According to PBEsol, CuIrSc [Cmcm, #63] has a heat of formation of -0.51 eV/atom.

According to rSCAN, AuTi2V [P4/mmm, #123] has an average Fermi velocity of 3.360 10⁵ m/s.

At the r²SCAN+D3(BJ) level, 1T-Te2Ti (uniaxial [1-100] strain of +1.5%) shows a volume per atom of 27.2 Å³/atom. In the lab, unstrained Te2Ti (P-3m1) shows a volume of 26.76 Å³/atom (diffraction).

At the PBEsol level, MgZn5O6 [P-3m1] (+1% uniaxial strain along [0001]) shows a strain energy of 0.718 meV/atom and a uniaxial normal stress (compression negative) of 2.401 GPa.

According to HSE06, Co4ScZn [F-43m, #216] (uniaxial [111] strain of +1.5%) has a density of electronic states g(E) within roughly 0.2 eV on either side of the Fermi level of 0.386 states/eV per atom, a spin polarization near the Fermi level of 19.30 %, a maximum local spin moment of 1.966 μB, a strain energy of 1.390 meV/atom and a uniaxial normal stress (compression negative) of 2.075 GPa.

At the optB88-vdW level, As4La2NiPd3 [C222, #21] shows a calculated band-gap energy of 0.00 eV.

At the r2SCAN level, VCu3 [Pm-3m] (on the lattice of VIr3) shows a density of electronic states g(E) within roughly 0.2 eV on either side of the Fermi level of 0.553 states/eV per atom, an average Fermi velocity of 3.694 10⁵ m/s, a spin polarization near the Fermi level of 3.11 %, a maximum local spin moment of 2.518 μB, a direction-averaged Drude plasma frequency of 4.618 eV and a directionally averaged resistivity–mean free path product of 11.66 10⁻¹⁶ Ω m².

At the PET-OMAD-S (machine-learned potential) level, O2TeY2 [I4/mmm, #139] (-1.6% (110) biaxial strain) shows a strain energy of 6.239 meV/atom and a ⟨σ∥⟩ (tension positive) of -3.672 GPa.

According to r2SCAN, α-MgH2 [P42/mnm] (at 3 GPa) (remark: doubtful: two programs disagree under PBEsol) has a mean linear expansion coefficient α at 300 K of 3.423 10⁻⁶/K.

According to PBEsol, RuSc2Zn2 [I4/mmm, #139] has a bulk modulus of 107 GPa.

According to PBEsol+SOC, P2SnZn [P-4m2, #115] has a calculated band-gap energy of 0.47 eV. Measurements on P2SnZn (I-42d) find a band gap of 1.45 eV (298 K).

At the HSE06 level, ordered K0.5Na0.5CuTe [P-3m1, #164] shows a calculated band-gap energy of 1.66 eV.

According to PET-OMat-S (machine-learned potential), CuInSn [P4/nmm, #129] (remark: without LO-TO splitting) has an ω_max(Γ) of 151 cm⁻¹.

According to HSE06+BSE, Cs2SiCl6 [Fm-3m] has an Eb (lowest direct exciton) of 1.548 eV and a BSE refractive index at 589 nm of 1.823.

According to PBEsol, K3In2Br5 [I4/mmm] has a bulk modulus of 18 GPa.

At the PBEsol level, CSiSn2 [C2, #5] shows a minimum optical phonon frequency ω_min at the Γ point (imaginary modes negative) of 27.61 cm⁻¹.

At the BEEF-vdW level, Sr2MnTeO6 [Fm-3m] (remark: not the ground state) shows a heat of formation of -2.11 eV/atom.

According to PET-OMAD-S (machine-learned potential), CuMgSe4Zn2 [I-42m, #121] has a minimum optical phonon frequency ω_min at the Γ point (imaginary modes negative) of 73.77 cm⁻¹.

At the r2SCAN level, ordered TiW0.5Mo0.5SSe3 [Pmm2, #25] (+1% (010) biaxial strain) shows a calculated band-gap energy of 0.00 eV.

According to HSE06, Cd2Hg4S5Se [Cm, #8] has a calculated band-gap energy of 0.93 eV.

According to MACE-MPA-0 (machine-learned potential), GePb3Si10 [R3m, #160] has a volume per atom of 24.5 Å³/atom.

According to PBEsol, ordered Mg0.125Hg0.875S0.125Se0.875 [P3m1, #156] has a minimum optical phonon frequency ω_min at the Γ point (imaginary modes negative) of 13.11 cm⁻¹, an average lattice thermal conductivity at 300 K of 0.833 W/m-K, a lattice thermal conductivity perpendicular to the c axis at 300 K of 0.884 W/m-K, a κL,c(300 K) of 0.730 W/m-K and a Tr(κL)/3 at 300 K with zero isotopic mass variance of 0.839 W/m-K.

According to PBEsol, K3AuI2 [I4/mmm] (remark: without LO-TO splitting) has an ω_max(Γ) of 119 cm⁻¹.

According to PET-OMat-S (machine-learned potential), Cu2HfSe3 [P21/m, #11] has a heat of formation of -0.71 eV/atom.

At the LDA level, CuPt2Ti [I4/mmm, #139] shows a volume per atom of 13.7 Å³/atom.

According to SOGGA, In2N3Sc [P-3m1, #164] (remark: doubtful) has a low-frequency dielectric constant of 37.7.

At the LDA level, AlCo2Ga2 [P-3m1, #164] shows a heat of formation of -0.38 eV/atom.

According to PET-OMat-S (machine-learned potential), TlGeI3 [R-3] (on the lattice of TlSnI3) has a minimum optical phonon frequency ω_min at the Γ point (imaginary modes negative) of 16.07 cm⁻¹.

According to PET-OMAD-S (machine-learned potential), RuTi [R-3m] has a bulk modulus of 206 GPa.

At the r²SCAN+SOC level, W2Ta3 [C2/m] (on the lattice of Nb2Ta3) shows a density of electronic states g(E) within roughly 0.2 eV on either side of the Fermi level of 0.909 states/eV per atom.

According to r²SCAN+rVV10, BiMg2Rb2Sb [P4mm, #99] (remark: doubtful: it includes the strain energy of another functional's geometry) has a heat of formation of -0.66 eV/atom.

At the PBEsol level, Br4K2Sn [C2/m, #12] shows a bulk modulus of 14 GPa.